Within AM05, ordered SnS0.75Te0.25 [Amm2, orthorhombic] is found to have a volume of 26 Å³ per atom.
Within DFT-PBEsol, calcium titanium tin oxide (Ca2Ti2SnO8) [C2/m, monoclinic] (+3% strain applied along the [001] axis) is found to have a volume of 13 Å³ per atom.
Within DFT-PBEsol, Zr3GeO [Cmcm, orthorhombic] is found to have a volume of 16 Å³ per atom.
Mg4Ge3Se5Te2 [R3m, rhombohedral] (biaxially strained by -2% in the (0001) plane) was studied in DFT-PBEsol, where its volume equals 22 Å³ per atom.
Within optPBE-vdW, Al4InN2P3 [R3m, rhombohedral] (biaxially strained by +1% in the (0001) plane) is found to have a volume of 18 Å³ per atom.
L12 Pt3Sn [Pm-3m] (+1% uniaxial strain along [111]) was studied in r²SCAN-L, where its volume equals 17 Å³ per atom. As measured, unstrained Pt3Sn (Pm-3m) has a volume of 16.00 Å³/atom (diffraction).
Within hybrid DFT (HSE06), CaAg6Ge2 [P4/mmm] (-2% biaxial strain in the (001) plane) is found to have a volume of 19 Å³ per atom.
Within SevenNet-l3i5 (machine-learned potential), Ti2AlC MAX phase [P63/mmc] is found to have a volume of 14 Å³ per atom.
Within hybrid DFT (HSE06), Zn5S2SeTe2 [Cm] is found to have a volume of 24 Å³ per atom.
Within DFT-PBEsol, the Au-In-Bi compound Au2InBi [Pmmm, orthorhombic] is found to have a volume of 24 Å³ per atom.
Within PBEsol+D3(BJ), InGeP [P3m1, trigonal] (biaxially strained by +0.75% in the (0001) plane) is found to have a volume of 24 Å³ per atom.
barium nickel silver silicide (Ba2NiAg3Si2) [P3m1, trigonal] (external pressure of 6 GPa) was studied in PET-OMat-S (machine-learned potential), where its volume equals 22 Å³ per atom.
uranium iron phosphide (UFe2P2) [P4/nmm, tetragonal] was studied in DFT (r2SCAN) (remark: doubtful: the cell isn't fully relaxed), where its volume equals 14 Å³ per atom.
NiAs-type AlAs [P63/mmc, hexagonal] was studied in OFR2, where its volume equals 18 Å³ per atom. Measurements on AlAs (F-43m) find a volume of 22.67 Å³/atom (diffraction).
Within DFT (r2SCAN), ordered Hg0.75Zn0.25Te [Pc, monoclinic] is found to have a volume of 34 Å³ per atom.
Within SevenNet-0 (machine-learned potential), strontium zirconium titanium oxide (Sr2ZrTiO6) [P4/mmm, tetragonal] is found to have a volume of 14 Å³ per atom.